DFT results

alpha-zirconium (P6_3/mmc) by r2SCAN → formation energy 0.0 eV per atom
(001) InAsTe3 surface (P2_1/m) by r2SCAN → ionisation energy 5.3 eV
CoNi15Sr16O48 (Cm) by r2SCAN+U → formation energy -1.9 eV per atom
Ga4CdP4S (R3m) by HSE06+D3 → formation energy -0.5 eV per atom
rock-salt yttrium mononitride by r2SCAN → mass per unit volume 5.83 g/cm3, cohesive energy Ec 6.41 eV per atom [experiment: density 5.89 g/cm³ (X-ray density), cohesive energy 1197 kJ/mol (heats of formation)]
Cu2BaSb2 (I4/mmm) by r2SCAN → total magnetic moment per atom 0.0 Bohr magnetons per atom
monoclinic lanthanum orthotantalate, sodium at an interstitial site (Na_i) by the study of a defect (r2SCAN, against HSE06's band edges, with one trapped carrier's self-interaction removed) → E_f(defect) at EF = (EV + EC)/2 for the most favorable chemical potentials 0.12 eV, formation energy of the interstitial with the Fermi level at midgap, referenced to the pure element -0.43 eV
Al8HfC7 (R-3m) by HSE06 → formation energy -0.3 eV per atom
antiperovskite MgCo3C (Pm-3m) by r2SCAN → highest magnetic moment on any atom 1.24 Bohr magnetons, magnetization 0.00 T, absolute spin polarisation at the Fermi level 0.00 %, min(E_non-FM) − EFM -34 meV per magnetic atom
(102) In2BeSiN4 surface (I-42m) by r2SCAN → surface energy γ 1.6 J m⁻²
Zn4Te3Se (P-43m), copper dopant on a zinc site (Cu_Zn) by the study of a defect (r2SCAN+rVV10, along one configuration coordinate) → defect luminescence FWHM at 300 K 0.22 eV, defect Huang-Rhys factor S 8.7
V15TiO24 (P1) by r2SCAN+U → mass per unit volume 4.88 g/cm3, formation energy with respect to competing phases 6 meV atom⁻¹
SrMg2As2 (P-3m1) by r2SCAN+rVV10 → bulk modulus B 53 GPa
Zn2Cd2TeSe3 (C2) by HSE06 with spin-orbit coupling → calculated E_gap 1.6 eV
In2GeS4 (C2/m) by evGW0 from r2SCAN → smallest direct gap from eigenvalue self-consistent GW0 1.89 eV
AgHg2BSe4 (I-4), neutral Se vacancy, Se-rich by r2SCAN → defect formation energy 0.9 eV
LaCuSb2 (P4/nmm) by r2SCAN+rVV10 → total magnetic moment per atom 0.0 Bohr magnetons per atom
(11-1) monoclinic WCaSr2O6 surface by r2SCAN → surface energy γ 1.1 J m⁻²
trivanadium heptaoxide (C2/c) by r2SCAN+U → volume per atom 12 A^3/atom
Ti3ScN4 (Cmmm), Zr in dilute solid solution by r2SCAN → solution enthalpy ΔH_sol of zirconium -2.65 eV, ΔH_sol(Zr) at saturation 0.58 eV, Zr solute misfit volume ΔV 5.7 Å^3
Cu2GeTe2S (Imm2) by HSE06 → volume per atom 24 A^3/atom
InGa3N4 (Cm) by DD-RSH-CAM → calculated band gap energy Eg from DD-RSH-CAM 2.44 eV [experiment: In0.25Ga0.75N (alloy, wurtzite, P63mc): band gap 2.71 eV (film, spectroscopic ellipsometry)]
Ni2Ge (Pnma), (101) surface, no spin by r2SCAN → surface energy γ 1.5 J m⁻²
L21 InZrPd2 by r2SCAN → bulk modulus B 152 GPa
Y2ZnS4 (Fd-3m), neutral Zn vacancy, Zn-rich by r2SCAN → defect formation energy 4.2 eV
ScZr2N2 (Immm) by r2SCAN → shear modulus of elasticity 98 GPa, modulus of elasticity in tension 245 GPa
(001) FeSc2 surface (I4/mmm), spin polarisation off by r2SCAN → surface energy γ 0.9 J m⁻²
Ta2CaC3 (P-3m1) by r2SCAN → mass per unit volume 9.70 g/cm3, formation energy with respect to competing phases 116 meV atom⁻¹, cohesive energy Ec 7.23 eV per atom, density of states at the Fermi energy 0.16 per eV per atom
MnGe2Se4 (P-1) by r2SCAN+rVV10 → total magnetic moment per atom 0.0 Bohr magnetons per atom
CrRb2S3 (C2/c) by r2SCAN+rVV10 → bulk modulus B 31 GPa
(10-10) RuV3Zr2 surface (P6_3/mmc) by r2SCAN → ΔE_F* (r2SCAN) -2.881 eV
(101) Sn4In7Cd4CoAs16 surface (I-4) by r2SCAN+rVV10 → surface energy γ 0.8 J m⁻²